Q: What does r2SCAN+D3(BJ) give for SbS2 [Pa-3, no. 205]?
A: The atomic volume is 22.2 Å³/atom.

Q: What does DFT-PBEsol give for Mg8TiSi3S16 [Pm, no. 6]?
A: The atomic volume is 19.9 Å³/atom.

Q: What does PET-OMat-S (machine-learned potential) give for HfTi3CrC5 [R3m] (-1.5% biaxial strain in the (0001) plane)?
A: The atomic volume is 10.1 Å³/atom.

Task: estimate the DFT-PBEsol result for Co2CuAl4 [R-3m].
Answer: atomic volume 12.9 Å³/atom

Q: What does DFT (r2SCAN) give for NaUO4 [R-3m, no. 166]?
A: The atomic volume is 13.3 Å³/atom.
Experiment gives it a volume of 13.28 Å³/atom (diffraction).

Task: estimate the DFT (r2SCAN) result for Ti5Sn3 [P63/mcm, no. 193].
Answer: atomic volume 19.0 Å³/atom
In the lab, Ti5Sn3 (P63/mcm) shows a volume of 19.13 Å³/atom (diffraction).

Q: What does CHGNet 0.3.0 (machine-learned potential) give for AgAlGeO4 [I-4] (+1.2% biaxial strain in the (001) plane)?
A: The atomic volume is 15.0 Å³/atom.

Q: What does DFT-PBEsol give for InAl3PAs3 [Pmm2, no. 25] (under uniaxial strain of -1.6% in the [001] direction)?
A: The atomic volume is 23.3 Å³/atom.